Computed values

Zn2GaAl3O8 [R-3m] | GGA-PBEsol (remark: without LO-TO splitting) | top zone-centre optical mode: 735 cm^-1
Al2NP [R3m] | GGA-PBE | mass density: 2.688 g/cm³ | nearest-neighbor distance averaged over all atoms: 2.040 Å | length of lattice vector a: 3.480 Å | cell parameter along the c axis: 17.49 Å | average distance from the Al site to its first coordination shell: 2.099 Å
Al2PCl [P-6m2] | DFT-LDA | calculated band gap: 0.00 eV
scheelite-type NaO4I [I41/a], -1.5% biaxial strain parallel to (001) | DFT-LDA (remark: doubtful) | directional harmonic mean hole mass ⟨1/mh*⟩⁻¹: 7.457 m_e
MoW3S8 [P-6m2] | PBE+D3(BJ) | formation energy: -0.98 eV per atom
PbSi5C3Ge3 [P3m1] | GGA-PBEsol | mass density: 4.960 g/cm³ | nearest-neighbor distance averaged over all atoms: 2.084 Å | length of lattice vector a: 3.593 Å | cell parameter along the c axis: 18.01 Å | average of the 3 shortest interatomic distances from the Pb site: 2.241 Å
CuCdO2 [R3m], +1% strain along the [0001] axis, no transverse cell relaxation | DFT-LDA | net spin moment: 0.00 μ_B/atom
HgPbSSe [Pmm2] | PET-MAD-S 1.6 (machine-learned potential) | V/N: 27.5 Å³/atom
Mg6SSe3Te2 [P3m1] | PET-OMat-S+D3(BJ) (machine-learned potential) | frequency of the lowest Γ-point optical mode (negative values denote imaginary frequencies): 20.25 cm^-1
h-BN [P63/mmc], -0.8% uniaxial strain along [1-100] | DFT-LDA | V/N: 8.7 Å³/atom [expt.: unstrained BN (P63/mmc): volume 9.04 Å³/atom (diffraction)]
anatase TiO2 [I41/amd] | GGA-PBE | frequency of the lowest Γ-point optical mode (negative values denote imaginary frequencies): 111.9 cm^-1 | mean high-frequency relative permittivity: 6.662 | isotropically averaged refractive index n(λ → ∞): 2.581 | refractive index difference ne − no: -0.105 [expt.: electronic permittivity 6.25 (anatase, at 600 nm), refractive index 2.45 (anatase), size of the birefringence 0.073 (anatase, at 589 nm, uniaxial negative)]
InAlGa2As3Sb [Pmm2], -4.5% biaxial strain parallel to (010) | GGA-PBEsol | maximum first-shell bond length around aluminum: 2.445 Å | lattice strain Δd/d0 of the (010) planes: 3.896 %
NiFe4 [I4/mmm] | vdW-DF-C09 (remark: doubtful: it includes the strain energy of another functional's geometry) | formation energy: 0.04 eV per atom
SiGeO4 [Cmmm], fixed TiGeO4 cell | GW (G0W0@PBE) | calculated band gap: 2.65 eV
Y2O3 [P42/mcm] | HSEsol | calculated band gap: 1.77 eV [expt.: Y2O3 (cubic, Ia-3): band gap 5.6 eV]
HgCdMgSe3 [P3m1] | PBEsol+D3(BJ) | G_Hill: 13.73 GPa | Young's modulus (Voigt–Reuss–Hill average): 37.99 GPa | C11: 79.38 GPa | C12: 46.49 GPa | C13: 39.73 GPa